compound  symmetry  system  theory  remark  result  measured
rhombohedral TiF$_{3}$  -  -  RPBE  -  net magnetization 0.25 μB per atom  -
chalcopyrite InCuTe$_{2}$  -  -  r2SCAN+D3  -  computed VBM–CBM gap 0.49 eV  band gap 0.95 eV
CdI2-type VCl$_{2}$  #164  -  revPBE  it relaxed far from the starting structure  V spin magnetic moment m$_{s}$ 2.40 Bohr magnetons  -
chalcopyrite AgGaS2  I-42d  -  DFT (LDA)  -  high-frequency dielectric constant 7.81  electronic permittivity 5.7 (chalcopyrite)
cesium mercury iodide (Cs$_{2}$Hg$_{3}$I$_{8}$)  #8  -  revPBE  it relaxed far from the starting structure  ΔH$_{f}$ -0.71 eV per atom  -
YVO4  I41/amd  -  optB86b-vdW  -  cell volume per atom 13.3 Å³ per atom  volume 13.28 Å³/atom (diffraction)
ZnBaOS  #63  -  B3LYP  -  ΔH$_{f}$ -2.02 eV per atom  -
CeIn$_{3}$ intermetallic  #221  -  vdW-DF-cx  -  a-axis length 4.638 angstrom  a = 4.69 Å (single crystal, powder X-ray diffraction)
lead bismuth selenide (Pb$_{7}$Bi$_{4}$Se$_{13}$)  #12  -  HSEsol  -  ΔH$_{f}$ -0.51 eV per atom  -
Rh  -  -  RPBE  -  cell volume per atom 14.3 Å³ per atom  volume 13.75 Å³/atom (diffraction)
α-GeSe  Pnma  on the r2SCAN+rVV10 structure  DFT-HSE06  on the structure from r²SCAN+rVV10  high-frequency dielectric constant 12.3  -
praseodymium arsenide (PrAs)  #225  -  PBE0  -  cell volume per atom 28.1 Å³ per atom  volume 26.96 Å³/atom (diffraction)
monazite LaPO$_{4}$  -  -  r2SCAN0  -  cell volume per atom 12.7 Å³ per atom  volume 12.74 Å³/atom (diffraction)
chalcopyrite MgSiP$_{2}$  -  -  OFR2  -  computed VBM–CBM gap 1.41 eV  band gap 2.03 eV (chalcopyrite)
monoclinic GaTe  -  -  optB88-vdW  -  a-axis length 17.569 angstrom; lattice parameter b 4.155 angstrom; cell parameter along the c axis 10.579 angstrom; lattice parameter β 103.84 °  a = 17.404, b = 4.077, c = 10.456 Å (on the paper's own axes)
diamond cubic Sn  -  -  BLYP  -  elastic tensor component C$_{33}$ 45.8 GPa; elastic tensor component C$_{44}$ 22.9 GPa; elastic tensor component C$_{66}$ 22.9 GPa  C44 36.2 GPa (gray tin)